Calculated properties

Task: estimate the DFT (PBEsol) result for Ti2RhC in P63/mmc.
Answer: phonon-limited resistivity at 300 K 15.9 μΩ cm

Q: What does DFT (PBEsol) give for Co3Ru3MoTi in P4mm, tetragonal?
A: The phonon-limited resistivity at 300 K is 30.4 μΩ cm.

Task: estimate the DFT (PBEsol) result for TiW4Ta3 in Pmm2, orthorhombic.
Answer: phonon-limited resistivity at 300 K 81.7 μΩ cm

Q: What does DFT (r2SCAN) give for Ru3TiSc2Si3 in Amm2, orthorhombic?
A: The phonon-limited resistivity at 300 K is 77.1 μΩ cm.

Task: estimate the DFT (PBEsol) result for Pt3Sn in P63/mmc (on the lattice of Ni3Sn).
Answer: phonon-limited resistivity at 300 K 7.8 μΩ cm
Experimentally, Pt3Sn (Pm-3m) has a resistivity of 162 μΩ cm (film, 60 nm, 295 K, DC transport on a Hall bar).

Task: estimate the DFT (PBEsol) result for CuMoTiZr in F-43m, cubic.
Answer: phonon-limited resistivity at 300 K 20.7 μΩ cm

Q: What does DFT (PBEsol) give for Hf2MgC in P6_3/mmc, hexagonal?
A: The phonon-limited resistivity at 300 K is 25.7 μΩ cm.

Q: What does DFT (PBEsol) give for MoGe in P2_13, cubic?
A: The phonon-limited resistivity at 300 K is 79.2 μΩ cm.